Q: What does DFT-HSE06 give for NbSi$_{5}$C$_{4}$Ge$_{2}$ (P3m1, No. 156)?
A: The computed band gap is 0.00 eV.

Q: What does r2SCAN+rVV10 give for NiIrMo$_{2}$ (Pmmm, No. 47)?
A: The formation energy is -0.14 eV/atom.

Q: What does HSE06+BSE give for LiIO3 (P63) (-0.8% biaxial strain in the (0001) plane)?
A: The binding energy of the lowest direct exciton is 1.060 eV, the energy of the lowest bright exciton is 4.192 eV and the refractive index at 589 nm with excitons is 2.101.
Experiment gives unstrained LiIO3 (hexagonal, P63) a refractive index of 1.883 (at 633 nm).

Task: estimate the MS-B86bl result for SnCd$_{3}$ (Pm$\bar{3}$m, No. 221).
Answer: volume 23.4 Å³/atom

Q: What does DFT-PBEsol give for Ga$_{3}$MgCa (I$\bar{4}$m2, No. 119)?
A: The bulk modulus is 54 GPa.

Q: What does DFT (LDA) give for chromium diselenide (Cmcm, No. 63)?
A: The net magnetic moment is 0.00 μB/atom.

Task: estimate the rVV10 result for CdPSeTe$_{2}$ (C2/m, No. 12).
Answer: hole mass (harmonic mean over directions) 0.508 m_e

Task: estimate the PET-OMat-S (machine-learned potential) result for GaHf$_{2}$N (P6$_{3}$/mmc, No. 194) (uniaxial [1$\bar{1}$00] strain of +1.5%).
Answer: energy relative to the unstrained cell 2.203 meV/atom and uniaxial stress, positive in tension 2.998 GPa

Q: What does PET-MAD-S 1.6 (machine-learned potential) give for LuScSe2 (R-3m)?
A: The elastic constant C44 is 66.95 GPa, the Poisson's ratio (Hill average) is 0.297, the longitudinal speed of sound in a polycrystal is 4.345 km/s, the transverse speed of sound in a polycrystal is 2.335 km/s and the elastic Debye temperature is 280.2 K.

Q: What does TPSS give for B19 AuTi (Pmma, No. 51) (-3% equibiaxial strain in (100))?
A: The computed band gap is 0.00 eV.

Q: What does DFT-r2SCAN give for CdZnSrF$_{6}$ (P312, No. 149)?
A: The formation energy is -3.06 eV/atom.

Q: What does rSCAN give for zinc-blende SiGe (F-43m) (+1% uniaxial strain along [110], other dimensions held)?
A: The energy relative to the unstrained cell is 1.167 meV/atom and the uniaxial stress, positive in tension is 1.736 GPa.

Task: estimate the r2SCAN+D3(BJ)-ATM result for Al$_{3}$Sc$_{3}$PNO$_{6}$ (Cm, No. 8).
Answer: volume 11.8 Å³/atom

Q: What does r2SCAN+rVV10 give for PtZr$_{3}$S$_{3}$Se$_{5}$ (P3m1, No. 156)?
A: The mean electron effective mass is 0.63 m_e.

Q: What does optB88-vdW give for ZnPbK$_{2}$F$_{6}$ (Fm$\bar{3}$m, No. 225)?
A: The formation energy is -2.73 eV/atom.

Task: estimate the PET-OMat-S (machine-learned potential) result for CaSnTe2 (R-3m).
Answer: volume 33.3 Å³/atom

Task: estimate the r2SCAN50 result for PbPt$_{4}$Ti$_{4}$Si$_{3}$ (I$\bar{4}$2m, No. 121).
Answer: computed band gap 3.37 eV

Task: estimate the DFT-HSE06 result for GaCuY$_{2}$ (P4/mmm, No. 123).
Answer: computed band gap 0.00 eV

Q: What does PET-OMAD-S (machine-learned potential) give for GaTaZr (Imma, No. 74)?
A: The bulk modulus is 135 GPa.

Task: estimate the r2SCAN+rVV10 result for chlorine (I4/m, No. 87).
Answer: volume 29.4 Å³/atom
Experiment gives Cl (Cmce) a volume of 29.05 Å³/atom (diffraction).

Task: estimate the DFT-PBEsol result for In2Ga4AlP7 (Imm2) (-1% uniaxial strain along [100]).
Answer: lowest optical phonon at the zone centre (negative if imaginary) 49.90 cm⁻¹

Task: estimate the DFT-PBEsol result for germanium dioxide (Pna2$_{1}$, No. 33) (uniaxial [100] strain of +0.5%).
Answer: static dielectric constant 5.5
Experimentally, unstrained GeO2 (P42/mnm) has a static permittivity of 14.5 (single crystal, in the basal plane, infrared reflectance).

Q: What does PET-OMat-S (machine-learned potential) give for Hg$_{3}$Cd$_{2}$S$_{3}$Se$_{2}$ (Imm2, No. 44) (+2.4% (001) biaxial strain, out-of-plane dimension fixed)?
A: The lowest optical phonon at the zone centre (negative if imaginary) is 23.46 cm⁻¹.

Task: estimate the DFT-PBEsol result for ordered La$_{3}$Zn$_{0.5}$Cd$_{1.5}$ (Amm2, No. 38).
Answer: volume 28.6 Å³/atom

Task: estimate the MACE-MPA-0 (machine-learned potential) result for W$_{3}$Mn$_{3}$Si$_{2}$ (R32, No. 155).
Answer: formation energy -0.19 eV/atom

Q: What does r2SCAN+SOC give for AlCuSeS (Cc, No. 9)?
A: The formation energy is -0.87 eV/atom.

Q: What does DFT-PBEsol give for GaAl$_{2}$PBi$_{2}$ (P3m1, No. 156) (fixed GaAl$_{2}$PSb$_{2}$ cell)?
A: The density of states within about 0.2 eV of the Fermi level is 0.090 states/eV per atom.

Task: estimate the DFT-HSE06 result for PdBaGe$_{3}$ (I4mm, No. 107) (external pressure of 2 GPa).
Answer: computed band gap 0.00 eV

Q: What does evGW0@r2SCAN give for Sn$_{2}$Te$_{5}$ (C2/m, No. 12)?
A: The computed smallest direct gap is 0.994 eV.

Q: What does DFT-PBEsol give for AlCuPtRu (F$\bar{4}$3m, No. 216)?
A: The elastic Debye temperature is 391.7 K.

Task: estimate the DFT-PBEsol result for AgLaMg$_{2}$ (F$\bar{4}$3m, No. 216).
Answer: volume 23.6 Å³/atom

Q: What does HISS+SOC give for AlZn$_{3}$Pd$_{4}$ (I4/mmm, No. 139)?
A: The density of states within about 0.2 eV of the Fermi level is 0.261 states/eV per atom.